Calculations on Ba2IrO4 (space group I4/mmm, tetragonal) with HSE06 yield a calculated bandgap energy of 0.00 eV. When Ba2IrO4 (I4/mmm) is measured, the band gap is 0.11 eV (film, 295 K, optical absorption edge). Calculations on Tl3InAs2 (space group P-1, triclinic) with r2SCAN+rVV10 yield a ΔHf of -0.10 eV atom⁻¹. With optB86b-vdW, we obtain for TmHCl2 (space group P6_3/mmc, hexagonal) a ΔHf of -1.96 eV atom⁻¹. With PBE, we obtain for Sc2RhAuSb2 (space group I-42d) an atomic volume of 22.0 Å³/atom. Calculations on CsRaI3 (space group Cmcm, orthorhombic) with r2SCAN+rVV10 yield a net magnetic moment μ of 0.00 μB/atom. Calculations on HgZn2Cl6 (space group C2/m, monoclinic) with an optimally tuned hybrid (PBE-based) yield a tuned short-range exact-exchange mixing parameter of 42.1 % and a spread of the Wannier function used for tuning of 1.29 Å². Calculations on Y2CuTiO6 (space group P2_1/m, monoclinic) with r2SCAN+U yield a maximum magnetic moment on an individual atom of 0.63 Bohr magnetons, a saturation magnetic polarisation Js of 0.00 T and an energetic preference for ferromagnetism over the lowest-lying alternative ordering of -7 meV per magnetic atom. With r2SCAN+U, we obtain for K2CoFeO4 (space group P2221) a net magnetic moment μ of 0.00 μB/atom. Calculations on TlTaS3 (space group Cmc2_1, orthorhombic) with r²SCAN yield a ΔHf of -0.92 eV atom⁻¹. Calculations on BeMnVO7 (space group P2_1, monoclinic) with PBE yield a density ρ of 2.12 g/cm3 and a cohesive energy (E_coh) of 5.35 eV atom⁻¹. With r2SCAN+rVV10, we obtain for Tl2BiInO4 (space group P2/c, monoclinic) a density ρ of 9.82 g/cm3, a formation energy with respect to competing phases of 98 meV/atom and a cohesive energy (E_coh) of 3.85 eV atom⁻¹. Calculations on NaZnBi (space group P4/nmm, tetragonal) with r²SCAN yield an atomic volume of 25.8 Å³/atom. Calculations on TaVC2 (space group R-3m) with r²SCAN yield a ΔHf of -0.58 eV atom⁻¹. Calculations on Cs2KCeF6 (space group Fm-3m, cubic) with r²SCAN yield a maximum magnetic moment on an individual atom of 0.93 Bohr magnetons, a saturation magnetic polarisation Js of 0.05 T and an energetic preference for ferromagnetism over the lowest-lying alternative ordering of 0.0 meV per magnetic atom. Calculations on SrHBr (space group P4/nmm) with r2SCAN+rVV10 yield an atomic volume of 21.3 Å³/atom. When SrHBr (P4/nmm) is measured, the volume is 21.99 Å³/atom (diffraction). With r2SCAN+rVV10, we obtain for Na3In2Bi3 (space group Cmcm, orthorhombic) a net magnetic moment μ of 0.00 μB/atom.